Simulation summary

RbMgVO4 [Pnma] / r2SCAN meta-GGA / magnetic moment per atom: 0.00 μ_B/atom
Ti7Al13 [P4/mmm] / r2SCAN meta-GGA / theoretical density: 3.58 g cm⁻³ / energy above the lowest-energy combination of other phases: 95 meV per atom / cohesive energy of the solid: 4.35 eV per atom / electronic DOS g(EF): 0.45 per eV per atom
Ba2PbZrO6 [R-3] / r2SCAN meta-GGA / formation energy from the elements: -2.77 eV per atom
GaRuO4(010) slab [P21/c] / r²SCAN+rVV10 / surface energy γ: 1.57 J/m^2
Nb32Ge15B [Cm] / DFT (PBEsol) / modulus of elasticity in shear: 101 GPa / Young's modulus (Y): 258 GPa
AlGeAsO6 [Pmn21] / r²SCAN+rVV10 / modulus of elasticity in shear: 135 GPa / Young's modulus (Y): 337 GPa
K2Na4Sr12O15 [I4/mmm] / r²SCAN+rVV10 / volume: 16.5 Å3/atom
LiRhZnSn [F-43m] / r2SCAN meta-GGA / formation energy from the elements: -0.46 eV per atom
LiZn4AuSi4F30 [P-1] / r²SCAN+rVV10 / formation energy from the elements: -2.84 eV per atom
B2O3 [C2/c] / the Bethe-Salpeter equation (on r²SCAN's bands) / Eb^BSE (lowest singlet exciton): 1.975 eV / energy separation from S1 to the first bright excitonic state: 0.000 meV / energy spacing from the lowest singlet exciton (S1) to the first nondark one: 0.000 meV / first bright exciton's total oscillator strength: 1.51 per nm³ / f_osc (first bright exciton, optimal polarization): 4.5 per nm³ / ΔEST: 133.1 meV
RhBi2 [P21/c] / r²SCAN+rVV10 / mean energy for a set of vacant lattice sites: 2.11 eV
MgB2C2 [Pmc21] / r2SCAN meta-GGA / theoretical density: 2.44 g cm⁻³ / energy above the lowest-energy combination of other phases: 37 meV per atom / cohesive energy of the solid: 6.04 eV per atom
CuMoN2 [P-6m2] / r2SCAN meta-GGA / formation energy from the elements: -0.17 eV per atom
Co3Pt4 [R-3m] / r2SCAN meta-GGA / formation energy from the elements: -0.08 eV per atom
Ba4SbI5(001) slab [C2/m] / r2SCAN meta-GGA / surface energy γ: 0.12 J/m^2
ZnGa4GeSi3O15 [P21/m] / HSE06 hybrid DFT / calculated fundamental gap including spin–orbit effects: 4.23 eV / theoretical density: 4.30 g cm⁻³ / energy above the lowest-energy combination of other phases: 68 meV per atom
LiNiAu6 [Fm-3m] / r2SCAN meta-GGA / theoretical density: 16.16 g cm⁻³ / energy above the lowest-energy combination of other phases: 50 meV per atom / cohesive energy of the solid: 3.48 eV per atom / electronic DOS g(EF): 0.39 per eV per atom
Sr5PtSe4 [R-3m] / r²SCAN+rVV10 / magnetic moment per atom: 0.00 μ_B/atom
Cu2SiSe2S [Cc] / HSE06 hybrid DFT / calculated minimum vertical gap between the valence and conduction bands: 1.74 eV / calculated fundamental gap including spin–orbit effects: 1.72 eV / theoretical density: 4.83 g cm⁻³ / energy above the lowest-energy combination of other phases: 30 meV per atom
iridium(IV) sulfide [P-1] / r2SCAN meta-GGA / formation energy from the elements: -0.42 eV per atom; vs expt.: IrS2 (Pnma): formation enthalpy = -140 kJ/mol (298 K, thermochemical tables)
RbOsO4 [Pbcn] / r²SCAN+rVV10 / formation energy from the elements: -1.38 eV per atom
HfTi2O6 [Pbcn] / the study of doping limits (r²SCAN, against HSE06's band edges) / p-type pinning level E_pin − E_VBM: 1.65 eV / n-type Fermi-level pinning position below the conduction band edge: 0.13 eV
Mg8Be8PbSn15P32 [P-4] / r²SCANh / calculated fundamental gap including spin–orbit effects: 1.91 eV / energy above the lowest-energy combination of other phases: 44 meV per atom
LiInP2Se6 [P-31c] / r²SCAN+rVV10 / incompressibility: 26 GPa
Ni4Al3Ge(110) slab [Im-3m], NM calculation / DFT-LDA / surface energy γ: 1.55 J/m^2
CaMgSnS4 [Pnma] / r²SCAN+rVV10 / volume: 24.1 Å3/atom
Sm2MnScO6 [P-1], element: O / r²SCAN+U / E_f(V_O) at the surface: 3.27 eV
barium nickel trioxide [R-3m] / r²SCAN+U / calculated minimum vertical gap between the valence and conduction bands: 0.80 eV
Rb5Ce2GdS8(261) slab [C2/m] / r²SCAN+rVV10 / surface energy γ: 0.43 J/m^2
sodium lanthanum disulfide [R-3m] / r2SCAN meta-GGA / theoretical density: 3.67 g cm⁻³ / cohesive energy of the solid: 4.86 eV per atom
Ti16Ge7WO48 [P222] / HSE06 hybrid DFT (remark: the magnetic order is undecided) / magnetic moment per atom: 0.03 μ_B/atom
KAlTe2 [I4/mcm] / r²SCAN+rVV10 / incompressibility: 24 GPa